Computed values

| Formula | Space group | System | Theory | Remark | Result | observed |
|---|---|---|---|---|---|---|
| GaCdTiMg | Pmmm, orthorhombic | -1% biaxial strain parallel to (010) | vdW-DF2 | - | electronic density of states near the Fermi level (within about 0.2 eV) 0.576 states/eV per atom; average vF 3.740 10⁵ m/s; strain energy 1.686 meV atom⁻¹; average in-plane normal stress (+ tensile, − compressive) -1.243 GPa | - |
| Mo₆Nb | Fmmm, orthorhombic | - | PBEsol | - | bulk elastic modulus 265 GPa | - |
| MnAl | Pm-3m | -1.5% uniaxial strain along [111] | PBEsol | - | average volume per atom 12.3 A^3/atom | - |
| CuCd2GaS4 | I-42m | -0.5% uniaxial strain along [001] | MACE-MPA-0 (machine-learned potential) | - | average volume per atom 22.6 A^3/atom | - |
| Co3Pd | P63/mmc | spins ferromagnetic | MS2 | - | magnetic moment 1.47 Bohr magnetons per atom | - |
| Zn₆AuMn | P4/mmm, tetragonal | non-spin-polarized | r2SCAN | doubtful: it includes the strain energy of another functional's geometry | ΔE vs. FM start 1477 meV per Mn atom | - |
| Ti7CoCu8 | Pmm2 | +1.5% uniaxial strain along [001] | MACE-MPA-0 (machine-learned potential) | - | average volume per atom 14.1 A^3/atom | - |
| Al₃AuCoPdHf₃ | P6̄, hexagonal | - | r2SCAN | - | electronic density of states near the Fermi level (within about 0.2 eV) 0.324 states/eV per atom | - |
| InC₄S₂F₂ | P1̄, triclinic | - | rev-vdW-DF2 | - | electronic density of states near the Fermi level (within about 0.4 eV) 0.119 states/eV per atom | - |
| PbBa₄SeI₂ | P2/m, monoclinic | - | WC | - | E_f -1.50 eV per atom | - |
| HfCuSn | P63/mmc | - | r2SCAN | - | electronic density of states near the Fermi level (within about 0.2 eV) 0.324 states/eV per atom | - |
| Ta₂MgO₆ | P4₂/mnm, tetragonal | -1.5% biaxial strain parallel to (001) | DSH | - | computed smallest direct gap 5.502 eV | Ta2MgO6 (P42/mnm): optical gap 4.28 eV (at an unstated temperature, from the absorption edge in transmission, on a single crystal) |